First-principles data

DFT-PBE run on yttrium scandium indium nitride YScInN3 (Cm) finished: electron band mass = 0.33 m₀
PET-MAD-S 1.6 (machine-learned potential) run on intermetallic ScCd2 (Fd-3m) finished: heat of formation = -0.24 eV per atom
GFN1-xTB (tight binding) run on willemite-II silicon nitride finished: bulk modulus B = 216 GPa [lab value: Si3N4 (β, P63/m): bulk modulus 225 GPa (ceramic, sintered with 2 wt% Al2O3 and 6 wt% Y2O3, over 99.5% dense)]
revPBE run on TiSnS4, sheet, -3% biaxial strain in its plane (remark: doubtful) finished: work function φ = 6.07 eV
DFT-PBE run on intermetallic NiAu (R-3m) finished: DOS near E_F (about ±0.2 eV) = 1.219 states/eV per atom, average Fermi velocity = 2.957 10⁵ m/s, spin polarization ratio near the Fermi energy = -64.02 %, largest atomic spin magnetic moment = 0.402 Bohr magnetons
DFT-r2SCAN run on ordered Hf0.75Ti0.25N (Pm-3m) finished: computed energy band gap = 0.00 eV
PBE+D3(BJ) run on ordered Ga0.5Al0.5Se0.5S0.5 (P3m1) finished: lowest zone-center optical phonon frequency (negative if imaginary) = 23.33 1/cm, average ε_∞ = 6.733, n_avg (long-wavelength limit, mean over directions) = 2.595
AM05 run on hafnium tantalum niobium carbide HfTa2Nb2C5 (P1), P1 atomic arrangement (remark: doubtful: it includes the strain energy of another functional's geometry) finished: E − E(Cm ordering) = -2.696 meV atom⁻¹
DFT-PBE run on cubic ZrO2 (Fm-3m), at 3 GPa finished: lattice parameter along the a axis = 5.097 angstrom, volumetric mass density = 6.180 g/cm^3, avg. NN distance r_NN = 2.207 angstrom, shortest Zr–neighbor distance in the first coordination shell = 2.207 angstrom, maximum first-shell Zr–neighbour separation r_max = 2.207 angstrom, volumetric strain = -1.232 % [lab value: ZrO2 (cubic, Fm-3m) at ambient pressure: density 6.09 g/cm³ (theoretical (fully dense)); ZrO2 (fluorite, Fm-3m) at ambient pressure: a = 5.07 Å]
DFT-r2SCAN run on ordered Cd0.25Zn0.75Se0.5Te0.5 (Pm), pressurized to 1.5 GPa finished: maximum first-shell Zn–neighbour separation r_max = 2.633 angstrom, volumetric strain = -2.628 %
PET-OMat-S (machine-learned potential) run on ruthenium nickel silicide RuNiSi4 (R-3m) finished: C44 = 36.71 GPa
DFT-PBE run on zinc hexafluorostannate (Pm), -4.5% isotropic strain within the (100) plane finished: elastic strain energy = 20.88 meV atom⁻¹, direction-averaged in-plane stress σ_ip (positive for tension) = -4.728 GPa
DFT-PBE run on ordered HgS0.4Se0.4Te0.2 (R3m) finished: heat of formation = -0.14 eV per atom
PBE+D3(BJ) run on body-centered tetragonal zinc oxide finished: V/N = 12.8 Å³/atom [lab value: ZnO (P63mc): volume 11.90 Å³/atom (293 K, diffraction)]
MACE-MPA-0 (machine-learned potential) run on BTaO4 (I4_1/amd) finished: C44 = 158.6 GPa, isotropic Poisson ratio (VRH) = 0.254, longitudinal sound velocity v_l (polycrystalline) = 7.727 km/s, polycrystalline shear wave velocity = 4.436 km/s, elastic Debye temperature θ_D = 704.3 K
GW (G0W0 from PBEsol) run on sodium germanate (Cmc2_1) finished: computed energy band gap = 5.63 eV
DFT-PBEsol run on Zr4AlSiC2 (Pm), pressurized to 20 GPa finished: V/N = 14.4 Å³/atom
DFT-PBEsol run on lanthanum iridium silicide LaIrSi3 (I4mm) finished: heat of formation = -0.92 eV per atom
MACE-MPA-0 (machine-learned potential) run on ordered BaHg0.5Zn0.5O2 (P2), +1.5% isotropic strain within the (100) plane finished: V/N = 19.6 Å³/atom
PET-OMAD-S+D3(BJ) (machine-learned potential) run on TiAsCl (P3m1) finished: C44 = 27.61 GPa
DFT-PBE run on ordered Si0.5Ge0.5SSe, free-standing 2D crystal finished: DOS near E_F (about ±0.2 eV) = 0.189 states/eV per atom
DFT-PBE run on α-CsCl (Pm-3m), -0.75% biaxial strain in the (001) plane finished: computed smallest direct gap = 5.064 eV [lab value: unstrained CsCl (Pm-3m): band gap 8.3 eV]
DFT-PBE run on ordered Mg0.75Zn0.25O (Pm-3m), [001], [110] shear strain component = +2.4% finished: avg. NN distance r_NN = 2.136 angstrom, shortest Mg–neighbor distance in the first coordination shell = 2.136 angstrom, maximum first-shell Mg–neighbour separation r_max = 2.136 angstrom
DFT-PBE run on GeSi2O6 (C222) (remark: doubtful) finished: direction-averaged hole mass m_h (harmonic mean) = 3.066 m₀
MACE-MPA-0 (machine-learned potential) run on silver aluminum gallium oxide Ag6Al5GaO12 (P-31m) finished: lowest zone-center optical phonon frequency (negative if imaginary) = 60.79 1/cm
DFT-r2SCAN run on scandium indium oxide ScInO3 (R-3c) finished: electron band mass = 0.36 m₀
DFT-PBEsol run on lead(II) chloride, free-standing 2D crystal finished: direction-averaged hole mass m_h (harmonic mean) = 1.839 m₀, mean 2D Young's modulus = 15.51 N/m
GFN1-xTB (tight binding) run on gallium aluminum arsenide Ga2AlAs3 (Imm2), +3% isotropic strain within the (001) plane finished: V/N = 23.8 Å³/atom
MACE-MPA-0 (machine-learned potential) run on scandium zinc indium oxide ScZnInO4 (R3m) finished: bulk modulus B = 135 GPa
DFT (LDA) run on strontium manganese sulfide SrMnS3 (P6_3mc) (remark: doubtful) finished: DOS near E_F (about ±0.2 eV) = 0.230 states/eV per atom, spin polarization ratio near the Fermi energy = -19.33 %
DFT-PBEsol run on LiSbS2 (R-3m) finished: bulk modulus B = 49 GPa
DFT-PBEsol run on FeNiB2 (P21/c) finished: volumetric mass density = 7.343 g/cm^3, avg. NN distance r_NN = 1.939 angstrom, lattice parameter along the a axis = 4.935 angstrom, b-axis length = 5.220 angstrom, cell parameter along the c axis = 4.943 angstrom, conventional unit cell angle β = 104.7 °